{"formula": "Mn5Pt2Pd3", "sg": "P2/m, #10", "case": "biaxial ε_∥ = +3.6%, (010) plane", "xc": "DFT (PBE)", "longest distance from Pt to its first shell of neighbours [Å]": 3.105, "strain normal to the (010) plane [%]": -2.939}
{"formula": "Mn2PtGa", "sg": "Pmmm, #47", "xc": "DFT (LDA)", "magnetic moment [μB/atom]": 0.0}
{"formula": "monoclinic Ga2O3", "case": "+3% uniaxial deformation along [100]", "xc": "HSE06@PBE", "computed smallest direct gap [eV]": 3.892, "lab value": "unstrained Ga2O3 (β, C2/m): smallest direct gap = 4.9 eV (ARPES)"}
{"formula": "Ta2WSi6", "sg": "C222, #21", "xc": "DFT (PBE)", "formation energy [eV/atom]": -0.4}
{"formula": "K2NiF4-type Sr2MnO4", "case": "biaxial ε_∥ = +0.8%, (001) plane", "xc": "CHGNet 0.3.0 (machine-learned potential)", "volume [Å³/atom]": 14, "lab value": "unstrained Sr2MnO4 (I4/mmm): volume = 12.80 Å³/atom (diffraction)"}
{"formula": "Cu2GeSnO4", "sg": "P4mm, #99", "case": "at the lattice parameters of Cu2CdSnO4", "xc": "rev-vdW-DF2", "density of states within about 0.2 eV of the Fermi level [states/eV per atom]": 0.334}
{"formula": "Ta2NbWC4", "sg": "P-6m2", "xc": "DFT (r2SCAN)", "volume [Å³/atom]": 11}
{"formula": "La2ScFeO6", "sg": "Pm, #6", "xc": "DFT (PBEsol)", "mean distance from the Fe site to its 5 nearest neighbours [Å]": 1.961}